Computed values

ordered Hf0.5Zr0.5O2 (P-4m2, #115) by PBEsol => calculated max. energy gap near E_F 4.206 eV, calculated energy of the lowest unoccupied state relative to the highest occupied state 4.206 eV
manganese sulfide (R-3m, #166), substitutional Ga on the Mn site, substitution level 1/14 by PBE => calculated max. energy gap near E_F 0.449 eV, calculated energy of the lowest unoccupied state relative to the highest occupied state 0.449 eV
α-quartz SiO2 (P3221), Sb substituting for Si, 1 in 9 by r²SCAN => calculated max. energy gap near E_F 3.204 eV, calculated energy of the lowest unoccupied state relative to the highest occupied state 1.135 eV; vs lab value: undoped SiO2 (quartz, P3121): band gap = 9.0 eV (approximate)
tungsten sulfoselenide (P-6m2, #187), substitutional Cl on the S site, substitution level 1/8 by PBE+D3(BJ) => calculated max. energy gap near E_F 0.547 eV, calculated energy of the lowest unoccupied state relative to the highest occupied state 0.000 eV; vs lab value: WSeS (P3m1): optical gap = 1.84 eV (film, 1 layer, photoluminescence band centre)
ordered ScIn0.5Ga0.5O3 (R3, #146), neutral In antisite on the Sc site (site 1 of 2), supercell size: 40 atoms by HSE06 => calculated max. energy gap near E_F 4.450 eV, calculated energy of the lowest unoccupied state relative to the highest occupied state 4.450 eV
SnSSe, neutral S vacancy in a sheet, 36-atom cell by HSE06@PBE => calculated max. energy gap near E_F 0.884 eV, calculated energy of the lowest unoccupied state relative to the highest occupied state 0.884 eV
Al5BN6 (R3, #146) by PBE+D3 => calculated max. energy gap near E_F 4.478 eV, calculated energy of the lowest unoccupied state relative to the highest occupied state 4.478 eV
Cd5S2SeTe2 (Cm), As substituting for Te (site 2 of 2), 1 in 6 by HSE06 => calculated max. energy gap near E_F 0.669 eV, calculated energy of the lowest unoccupied state relative to the highest occupied state 0.000 eV